DFT results

Sr4Fe3F14 [P-62m] / PBE+U / lattice constant a: 6.972 Å / unit-cell parameter c: 7.227 Å
Heusler LiAg2Sn / GGA-PBE / lattice constant a: 6.684 Å / ρ: 7.593 g/cm³ / average nearest-neighbor distance: 2.894 Å; vs observed: a = 6.592 Å (293 K, diffraction)
SnReSe2Te2 [Pm], under 4.5 GPa / r2SCAN+rVV10 / lattice constant a: 5.716 Å / unit-cell parameter b: 3.428 Å / unit-cell parameter c: 7.228 Å / ρ: 8.467 g/cm³ / average nearest-neighbor distance: 2.586 Å / min. Sn–1NN distance: 2.740 Å
W3ReS4Se4 [P3m1], -1% (0001) biaxial strain / r2SCAN+D3(BJ) / lattice constant a: 3.202 Å / unit-cell parameter c: 25.51 Å / ρ: 8.662 g/cm³ / average nearest-neighbor distance: 2.439 Å / min. W–1NN distance: 2.405 Å / longest center-to-vertex distance in the W coordination polyhedron: 2.520 Å
Tm2Co2Tl [Pmc2_1] / GGA-PBE / lattice constant a: 3.812 Å / unit-cell parameter b: 7.185 Å / unit-cell parameter c: 7.141 Å
WMoN2 [Pmma], +1.2% (010) biaxial strain / GGA-PBE / lattice constant a: 5.813 Å / unit-cell parameter b: 2.835 Å / unit-cell parameter c: 5.009 Å / ρ: 12.38 g/cm³ / average nearest-neighbor distance: 2.193 Å / min. Mo–1NN distance: 2.209 Å
Ir3Ni5Ge2Si6 [Pm], +1% (001) biaxial strain / GGA-PBE / lattice constant a: 5.343 Å / unit-cell parameter b: 3.516 Å / unit-cell parameter c: 11.69 Å / ρ: 8.948 g/cm³ / average nearest-neighbor distance: 2.351 Å / min. Ni–1NN distance: 2.286 Å
Pt3PdSi4 [Pm], -1% uniaxial deformation along [100] / GGA-PBE / lattice constant a: 5.591 Å / unit-cell parameter b: 3.607 Å / unit-cell parameter c: 6.044 Å / ρ: 10.95 g/cm³ / average nearest-neighbor distance: 2.438 Å / min. Si–1NN distance: 2.428 Å
Zn2Sb [P4/nmm] / GGA-PBEsol / lattice constant a: 4.007 Å / unit-cell parameter c: 6.967 Å / ρ: 7.498 g/cm³ / average nearest-neighbor distance: 2.685 Å
W2MoReS8 [P-6m2] / PBE+D3(BJ) / lattice constant a: 3.150 Å / unit-cell parameter c: 24.09 Å / ρ: 7.269 g/cm³ / average nearest-neighbor distance: 2.403 Å
Ga3AlN4 [Pm], -1.2% uniaxial strain along [010] / GGA-PBEsol / lattice constant a: 5.151 Å / unit-cell parameter b: 3.126 Å / unit-cell parameter c: 5.498 Å / ρ: 5.480 g/cm³ / average nearest-neighbor distance: 1.914 Å / min. N–1NN distance: 1.893 Å
Y2SiWO8 [I-4], +1.5% uniaxial strain along [001] / GGA-PBEsol / lattice constant a: 5.012 Å / unit-cell parameter c: 11.05 Å / ρ: 6.195 g/cm³ / average nearest-neighbor distance: 1.831 Å / min. Y–1NN distance: 2.265 Å / longest center-to-vertex distance in the Y coordination polyhedron: 2.440 Å
WSn3O8 [Pmmm], -0.5% biaxial strain in the (100) plane / GGA-PBEsol / lattice constant a: 3.187 Å / unit-cell parameter b: 6.721 Å / unit-cell parameter c: 6.821 Å / ρ: 7.591 g/cm³ / average nearest-neighbor distance: 2.032 Å / min. W–1NN distance: 1.939 Å
In2GaP2As [Imm2], +1.5% (001) biaxial strain / GGA-PBE / lattice constant a: 4.210 Å / unit-cell parameter b: 4.227 Å / unit-cell parameter c: 17.45 Å / ρ: 4.665 g/cm³ / average nearest-neighbor distance: 2.531 Å / min. In–1NN distance: 2.580 Å
PtNiGe2 [P2_1/m], +0.75% (001) biaxial strain / GGA-PBEsol / lattice constant a: 5.495 Å / unit-cell parameter b: 3.623 Å / unit-cell parameter c: 5.943 Å / ρ: 11.20 g/cm³ / average nearest-neighbor distance: 2.395 Å / min. Pt–1NN distance: 2.495 Å
YSc2In2N5 [R-3m] / GGA-PBEsol / lattice constant a: 3.295 Å / unit-cell parameter c: 39.32 Å / ρ: 6.449 g/cm³ / average nearest-neighbor distance: 2.297 Å
CdAlInTe4 [I-4] / r²SCAN / lattice constant a: 6.243 Å / unit-cell parameter c: 12.38 Å / ρ: 5.266 g/cm³ / average nearest-neighbor distance: 2.694 Å
Eu3Pd4As4 [Pmmm] / PBE+U / lattice constant a: 4.294 Å / unit-cell parameter b: 4.384 Å / unit-cell parameter c: 12.73 Å
TiTaSi2 [P-6m2], -1.2% uniaxial strain along [001] / GGA-PBEsol / lattice constant a: 2.886 Å / unit-cell parameter c: 8.263 Å / ρ: 7.837 g/cm³ / average nearest-neighbor distance: 2.647 Å / min. Ti–1NN distance: 2.634 Å / longest center-to-vertex distance in the Ti coordination polyhedron: 2.945 Å
SmMn16Co12 [I-43m] / GGA-PBE / lattice constant a: 8.746 Å
tetragonal SrC2, -3% uniaxial deformation along [110] / GGA-PBE / lattice constant a: 4.070 Å / unit-cell parameter c: 6.822 Å / ρ: 3.283 g/cm³ / average nearest-neighbor distance: 1.768 Å / min. C–1NN distance: 1.261 Å / longest center-to-vertex distance in the C coordination polyhedron: 1.261 Å; vs observed: unstrained SrC2 (I4/mmm): density = 3.19 g/cm³ (pycnometry); unstrained SrC2 (tetragonal, I4/mmm): a = 4.11, c = 6.68 Å
rutile SnO2 [P4_2/mnm], +1% (001) biaxial strain / GGA-PBEsol / lattice constant a: 4.809 Å / unit-cell parameter c: 3.184 Å / ρ: 6.796 g/cm³ / average nearest-neighbor distance: 2.067 Å / min. O–1NN distance: 2.067 Å / longest center-to-vertex distance in the O coordination polyhedron: 2.083 Å; vs observed: unstrained SnO2 (P42/mnm): a = 4.74 Å, density = 6.99 g/cm³
W3Mo [P2/m] / GGA-PBE / lattice constant a: 2.747 Å / unit-cell parameter b: 4.500 Å / unit-cell parameter c: 5.266 Å / ρ: 16.77 g/cm³ / average nearest-neighbor distance: 2.747 Å / lattice angle β of the conventional cell: 99.95 °
K2Hg2BiSb [P-6m2], at 2 GPa / GGA-PBEsol / lattice constant a: 4.841 Å / unit-cell parameter c: 9.321 Å / ρ: 7.112 g/cm³ / average nearest-neighbor distance: 3.065 Å / min. Sb–1NN distance: 2.795 Å / longest center-to-vertex distance in the Sb coordination polyhedron: 2.795 Å
V9FeC6 [I4/m] / GGA-PBE / lattice constant a: 5.349 Å / unit-cell parameter c: 10.43 Å
Ti3InN4 [Pm-3m] / GGA-PBEsol / lattice constant a: 4.333 Å / ρ: 6.417 g/cm³ / average nearest-neighbor distance: 2.167 Å
C54 TiSi2 / LDA / lattice constant a: 4.735 Å / unit-cell parameter b: 8.137 Å / unit-cell parameter c: 8.444 Å / ρ: 4.248 g/cm³ / average nearest-neighbor distance: 2.508 Å / min. Si–1NN distance: 2.503 Å; vs observed: a = 4.8, b = 8.27, c = 8.55 Å (quoted from Rosenkranz and Frommeyer, on the paper's own axes), density = 4150 kg/m³ (orthorhombic)
SnSe2 [Ibam], +0.5% uniaxial strain along [100] / r2SCAN+D3(BJ) / lattice constant a: 6.402 Å / unit-cell parameter b: 9.270 Å / unit-cell parameter c: 6.655 Å / ρ: 4.653 g/cm³ / average nearest-neighbor distance: 2.553 Å / min. Se–1NN distance: 2.553 Å; vs observed: unstrained SnSe2 (trigonal, P-3m1): density = 6.01 g/cm³
ScMn3Ga7 [C2] / GGA-PBE / lattice constant a: 11.82 Å / unit-cell parameter b: 8.269 Å / unit-cell parameter c: 7.731 Å / lattice angle β of the conventional cell: 110.5 °
Cs2Li4Fe2O5 [P21/c] / PBE+U / lattice constant a: 7.243 Å / unit-cell parameter b: 6.644 Å / unit-cell parameter c: 11.32 Å / lattice angle β of the conventional cell: 123.3 °
NbMoV2O8 [Pmmm], +0.8% (001) biaxial strain / GGA-PBE / lattice constant a: 2.947 Å / unit-cell parameter b: 6.723 Å / unit-cell parameter c: 6.732 Å / ρ: 5.214 g/cm³ / average nearest-neighbor distance: 1.987 Å / min. Nb–1NN distance: 1.977 Å
Al2Cu [P-3m1], -2% (0001) biaxial strain / GGA-PBEsol / lattice constant a: 2.775 Å / unit-cell parameter c: 6.257 Å / ρ: 4.675 g/cm³ / average nearest-neighbor distance: 2.547 Å / min. Al–1NN distance: 2.547 Å / longest center-to-vertex distance in the Al coordination polyhedron: 2.801 Å; vs observed: unstrained Al2Cu (θ, I4/mcm): density = 4.36 g/cm³